First-principles data

According to GGA-PBEsol, Ta₂NbSi₆ (C222) has an E_f of -0.61 eV per atom.

According to GGA-PBEsol, InAlO₃ (C2/m) has an E_f of -2.36 eV per atom.

According to GGA-PBEsol, WCr₃O₈ (Pm) (remark: doubtful: it includes the strain energy of another functional's geometry) has an E_f of -1.98 eV per atom.

According to GGA-PBEsol, AgScSSe (Cc) has an E_f of -1.01 eV per atom.

According to MACE-MPA-0 (machine-learned potential), HgCuSTe (P3m1) has an E_f of -0.12 eV per atom.

At the GGA-PBE level, Ta₂CoC₂ (P4/mnc) shows an E_f of 0.02 eV per atom.

According to GGA-PBEsol, NaIF₂ (R-3m) has an E_f of -1.71 eV per atom.

According to GGA-PBEsol, elpasolite-type Rb₂NaAlF₆ has an E_f of -3.19 eV per atom.

At the r²SCAN level, SnSi₃C₂Ge₂ (Pm) (remark: doubtful: it includes the strain energy of another functional's geometry) shows an E_f of 0.23 eV per atom.

According to r²SCAN, ZnIn2Se4 (I-4) has an E_f of -0.75 eV per atom.

At the GGA-PBE level, InGaSeTe (Cm) (remark: doubtful: it includes the strain energy of another functional's geometry) shows an E_f of -0.31 eV per atom.

According to SevenNet-0 (machine-learned potential), ScInN₂ (C2/m) has an E_f of -0.85 eV per atom.

According to r²SCAN, NbWS₂Te₂ (P3m1) (remark: doubtful: it includes the strain energy of another functional's geometry) has an E_f of -0.60 eV per atom.

According to PET-MAD-S 1.6 (machine-learned potential), Cs₂PdCuF₆ (Fm-3m) has an E_f of -2.18 eV per atom.

According to GGA-PBE, MnCo₄Ni₃ (P-4m2) has an E_f of 0.00 eV per atom.

At the GGA-PBEsol level, Ru₂CoNiSi₈ (P2/m) shows an E_f of -0.43 eV per atom.

At the r²SCAN level, AgCuSn₂ (P3m1) (remark: doubtful: it includes the strain energy of another functional's geometry) shows an E_f of 0.28 eV per atom.

At the PET-MAD-S 1.6 (machine-learned potential) level, Pb₃WS₆ (Fm-3m) shows an E_f of -0.22 eV per atom.

According to PBE+D3(BJ), TiSn3Se8 (C2/m) has an E_f of -0.52 eV per atom.

At the GGA-PBEsol level, HfTiSi₄ (P2/c) shows an E_f of -0.62 eV per atom.

According to PBE+D3(BJ), kyanite (Al2SiO5) (P-1) (remark: doubtful: it includes the strain energy of another functional's geometry) has an E_f of -2.97 eV per atom. Measurements on Al2SiO5 (P-1) find a formation enthalpy of -2581.1 kJ/mol (kyanite, 298.15 K).

At the MACE-MPA-0 (machine-learned potential) level, Sr2TiPbO6 (P4/mmm) shows an E_f of -2.49 eV per atom.

According to DFT-LDA, MnSnO4 (Cmmm) has an E_f of -1.94 eV per atom.

According to GGA-PBEsol, HfSnO₄ (R-3m) has an E_f of -2.56 eV per atom.

According to r²SCAN, T-lanthanum copper oxide (I4/mmm) has an E_f of -2.89 eV per atom.

At the MACE-MPA-0 (machine-learned potential) level, Au₂Se₃ (auric selenide) (Fdd2) shows an E_f of 0.00 eV per atom.

At the MACE-MPA-0 (machine-learned potential) level, SrSc2HfO6 (R32) shows an E_f of -3.37 eV per atom.

According to PW91, KScZr₂O₆ (P4/mmm) (remark: doubtful: it includes the strain energy of another functional's geometry) has an E_f of -2.93 eV per atom.

At the MACE-MPA-0 (machine-learned potential) level, Pb7SnS4Se4 (Cmmm) shows an E_f of -0.53 eV per atom.

At the GGA-PBE level, ZrSiO₄ (zirconium(IV) silicate) (P2₁) shows an E_f of -3.03 eV per atom. In experiments on ZrSiO4 (phase not stated), the formation enthalpy is -2022.1 kJ/mol (298 K).

According to DFT-LDA, NbRh₆Ge₆ (P6/mmm) (remark: doubtful: it includes the strain energy of another functional's geometry) has an E_f of -0.38 eV per atom.

According to GGA-PBEsol, NaCrO₂ (sodium chromium oxide) (C2/m) has an E_f of -1.96 eV per atom. As measured, NaCrO2 (R-3m) has a formation enthalpy of -2.271 eV/atom (298 K, Kubaschewski's thermochemical tables).